Computed values

MgCoNi2C [P4/mmm] by DFT (PBEsol) → N(E) within ~0.2 eV of E_F 0.691 states/eV per atom, Hill shear modulus 91.63 GPa, VRH Young's modulus 238.8 GPa, elastic modulus C11 358.9 GPa, elastic modulus C12 120.1 GPa, elastic modulus C13 107.6 GPa
Ca3Pd2 [Immm] by hybrid DFT (HSE06) (remark: without LO-TO splitting) → top zone-centre optical mode 206 cm-1
Ni2Ta4S7O5 [Amm2] by DFT (r2SCAN) → mean S–neighbor distance (3 nearest neighbors) 2.390 Å
Pd5In [Cmmm] by DFT (PBEsol) → compression modulus 184 GPa
Ba2N2Te [C2/m] by DFT (PBEsol) → compression modulus 41 GPa
Ca3SiO5 [P-43m] by DFT-LDA → lowest optical phonon frequency at Γ (imaginary shown as negative) 141.5 cm-1, average high-frequency dielectric constant 3.398, direction-averaged n(0) 1.843, signed birefringence (n_ε − n_ω) 0.000 [experiment: Ca3SiO5 (alite): refractive index = 1.718 (at 589 nm); Ca3SiO5 (phase not stated): size of the birefringence = 0.009]
CuZn3Te4 [P-43m], +2% biaxial strain in the (110) plane by DFT (r2SCAN) → E_strain 5.060 meV atom⁻¹, mean in-plane stress σ_∥ (positive = tensile) 1.457 GPa
Co6SiGe2 [P-62m] by OFR2 (remark: doubtful: it includes the strain energy of another functional's geometry) → formation energy per atom -0.15 eV atom⁻¹
TaNbSi2P2 [P4mm] by DFT (r2SCAN) → N(E) within ~0.2 eV of E_F 0.235 states/eV per atom, isotropically averaged Drude plasma energy 2.596 eV, Drude plasma frequency for light polarized in the basal plane 2.595 eV, Drude plasma energy ħω_p along the c axis 2.598 eV, direction-averaged ρλ 33.74 10⁻¹⁶ Ω m², ρλ perpendicular to the c-axis 31.75 10⁻¹⁶ Ω m²
Cu2SiS3 [Cmc21] by DFT (r2SCAN) → formation energy per atom -0.57 eV atom⁻¹
InAsO4 [I41/a] by SCAN+rVV10 → effective mass of electrons 0.22 m0
MnNiAl2 [Cmmm] by PBEsol+DMFT → maximum long-time d-shell magnetic moment in the paramagnetic phase 2.171 μ_B, instantaneous d-shell moment (maximum over sites) 2.697 μ_B
Ti5Rh3 [Im-3m] by PET-OMAD-S (machine-learned potential) → V/N 14.6 Å^3/atom
Mg4ZnO5 [R-3m], 3 GPa by rigid-ion Morse (force field) → V/N 9.3 Å^3/atom
roquesite (CuInS2), -2% equibiaxial strain in (100) by WC → V/N 20.6 Å^3/atom [experiment: unstrained CuInS2 (I-42d): volume = 21.20 Å³/atom (diffraction)]
SrRuNi [Imma] by DFT-LDA → theoretical band gap 0.00 eV
Nb4CN3 [Cmm2] by rev-vdW-DF2 → theoretical band gap 0.00 eV
Rb2HfCl4Br2 [I4/mmm] by r2SCAN+rVV10 → V/N 29.7 Å^3/atom
Pb6STe5 [C2/m] by MACE-MPA-0 (machine-learned potential) → formation energy per atom -0.44 eV atom⁻¹
Ac2YTl3Te6 [C2/m], +1% equibiaxial strain in (010) by DFT (PBEsol) → E_strain 1.342 meV atom⁻¹, mean in-plane stress σ_∥ (positive = tensile) 0.579 GPa
TiTaMoAl [Pmmm] by hybrid DFT (HSE06) → N(E) within ~0.2 eV of E_F 0.660 states/eV per atom, mean carrier speed at the Fermi energy 3.924 10⁵ m/s
Li3SbSe2Te2 [Cmm2] by DFT (PBEsol) (remark: doubtful) → static dielectric constant ε_0 6.2
Sr3Zn3BiAs2H3 [R3], 5 GPa by PET-OMat-S (machine-learned potential) (remark: without LO-TO splitting) → top zone-centre optical mode 1239 cm-1
Li2PtO3 [C2/m], uniaxially strained by +2.25% along [100], zero transverse strain by DFT (r2SCAN) → mean NN distance 2.063 Å, d_min(Pt–first shell) 2.033 Å, longest Pt bond length in the first coordination shell 2.040 Å